DFT results

r2SCAN+D3(BJ) run on GaAl2 in C2/m, (100) surface, 21.0 Å film finished: work function φ = 4.13 eV
LDA run on TlAlPAs in R3m, Sn substituting for Tl (next to 1 As and 3 P), 1 in 8 finished: calculated highest occupied to lowest unoccupied eigenvalue gap = 0.000 eV
r²SCAN run on Mg₃SSeTe in No. 44, (100) facet, 8.5-Å-thick slab finished: electron affinity χ = 3.07 eV
PET-OMAD-S (machine-learned potential) run on ordered Si₀.₁₂₅Ge₀.₈₇₅ in No. 146 finished: average volume per atom = 20.4 Å³/atom
GGA-PBEsol run on zinc-blende mercury selenide in No. 216, (110) facet, 8.8-Å-thick slab finished: calculated minimum direct energy gap = 0.536 eV [lab value: bulk HgSe (F-43m): band gap 0.0 eV (zero-gap material)]
rSCAN run on LiIrGa₂ in No. 139, +1.5% biaxial strain in the (001) plane finished: D(E) averaged from about 0.4 eV below to about 0.4 eV above EF = 0.361 states/eV per atom
GGA-PBEsol run on 3C-SiC in F-43m finished: a-axis lattice constant = 4.357 angstrom [lab value: a = 4.348 Å (cubic)]
GGA-PBE run on PdTeSe in No. 14, (010) facet, 9.6-Å-thick slab finished: D(E) averaged from about 0.2 eV below to about 0.2 eV above EF = 0.588 states/eV per atom
GGA-PBEsol run on LiTiO₂ in No. 123, N_{O} (next to 4 Li and 2 Ti), 1 in every 16 substituted finished: D(E) averaged from about 0.4 eV below to about 0.4 eV above EF = 0.262 states/eV per atom
LAK run on cubic Laves phase ZrV₂, Zr_{V}×, 24-atom cell, Zr-rich growth conditions (remark: doubtful: it includes the strain energy of another functional's geometry) finished: formation energy E_f = 1.28 eV
vdW-DF-cx run on 1T-platinum diselenide in No. 164, P_{Se}, x_P = 8.33% (remark: doubtful: the average over energy may be far from the value at the Fermi level itself, and can even change the other way) finished: D(E) averaged from about 0.4 eV below to about 0.4 eV above EF = 0.221 states/eV per atom
HSE run on ordered As₂S₁.₅Se₁.₅, V_{Se}× (site 3 of 3) in a sheet, supercell of 30 atoms finished: calculated widest band gap in the vicinity of the Fermi level = 1.614 eV, calculated highest occupied to lowest unoccupied eigenvalue gap = 1.614 eV
PBEsol+D3(BJ) run on Cd₃SSeTe in No. 156, (112̄0) facet, 6.6-Å-thick slab (remark: doubtful: it includes the strain energy of another functional's geometry) finished: surface formation energy = 0.51 J/m²
HSE run on TiGaCl₆ in No. 146 finished: highest spin magnetic moment among all atomic sites = 0.806 Bohr magnetons
WC run on ordered MoAs₀.₅P₀.₅ in No. 31, (100) facet, 6.5-Å-thick slab (remark: doubtful: it includes the strain energy of another functional's geometry) finished: surface formation energy = 2.09 J/m²
LDA run on L10 NiZn in P4/mmm, (110) surface, 3.8 Å film (remark: doubtful) finished: D(E) averaged from about 0.2 eV below to about 0.2 eV above EF = 0.520 states/eV per atom
LDA run on palladium (Pd), (110) facet, 8.2-Å-thick slab finished: work function φ = 5.08 eV [lab value: work function 5.13 eV ((110) face, Experiment quoted from Yagi et al.)]
r²SCAN run on ordered Ge₁.₅Si₁.₅N₄ in No. 146, O_{N} (next to 3 Si), 1 in every 16 substituted finished: calculated widest band gap in the vicinity of the Fermi level = 3.230 eV, calculated highest occupied to lowest unoccupied eigenvalue gap = 0.000 eV
GGA-PBE run on LiCa2Tl in Fm-3m, Mg substituting for Tl, 1 in 8 (remark: doubtful: it includes the strain energy of another functional's geometry) finished: substitution energy E_sub = 0.97 eV
optB88-vdW run on PtBiTe in P213 finished: D(E) averaged from about 0.4 eV below to about 0.4 eV above EF = 0.451 states/eV per atom
GGA-PBEsol run on In₂AlSb₃ in No. 156, (112̄0) facet, 9.1-Å-thick slab finished: surface formation energy = 0.46 J/m²
GGA-PBEsol run on IrCo₂ in No. 164, Ni_{Ir}, 12.5% Ni-doped, under -0.8% (0001) epitaxial strain finished: D(E) averaged from about 0.4 eV below to about 0.4 eV above EF = 1.081 states/eV per atom, spin polarization near the Fermi level = -22.50 %, total magnetic moment per cell = 26.87 Bohr magnetons, highest spin magnetic moment among all atomic sites = 1.674 Bohr magnetons
GGA-PBE run on V₃CN₂ in No. 164, (101̄0) facet, 10.1-Å-thick slab finished: average nearest-neighbor distance = 1.938 angstrom, slab thickness between the outermost nuclei = 9.113 angstrom, shortest interatomic distance = 1.808 angstrom
GGA-PBEsol run on Si4Ge2CSn in P3m1 finished: density ρ = 4.125 g/cm³, average nearest-neighbor distance = 2.285 angstrom, a-axis lattice constant = 3.763 angstrom, c = 12.75 angstrom, average bond length from Ge to its 4 closest atoms = 2.422 angstrom, average bond length from C to its 4 closest atoms = 2.214 angstrom
GGA-PBE run on ordered LiFeP₀.₅As₀.₅ in No. 99 finished: D(E) averaged from about 0.4 eV below to about 0.4 eV above EF = 0.532 states/eV per atom
r²SCAN run on CaCuPt₄ in No. 65 finished: D(E) averaged from about 0.4 eV below to about 0.4 eV above EF = 0.679 states/eV per atom, E_mix (ref. CaCu₅ and CaPt₅, both P6/mmm) = -50.89 meV atom⁻¹
r2SCAN+D3(BJ) run on Li₂AuAlAs₂ in No. 160, (112̄0) facet, 8.5-Å-thick slab finished: electron affinity χ = 3.40 eV
r²SCAN run on Ge₂Si in No. 2, V_{Si}× (next to 4 Ge), supercell of 24 atoms finished: calculated highest occupied to lowest unoccupied eigenvalue gap = 0.000 eV
GGA-PBEsol run on Al₃As₂Bi in No. 119 finished: C44 = 40.11 GPa
GGA-PBEsol run on TiRuNiAl in No. 99 finished: a-axis lattice constant = 3.037 angstrom, c = 5.693 angstrom, density ρ = 7.422 g/cm³, average nearest-neighbor distance = 2.553 angstrom, shortest interatomic distance = 2.540 angstrom
GGA-PBEsol run on AcN in P63mc, (10-10) surface, 14.7 Å film finished: work function φ = 1.90 eV
GGA-PBEsol run on 2H-LiNbS₂ in No. 194, (101̄0) facet, 5.8-Å-thick slab finished: average nearest-neighbor distance = 2.430 angstrom, slab thickness between the outermost nuclei = 4.678 angstrom, shortest interatomic distance = 2.417 angstrom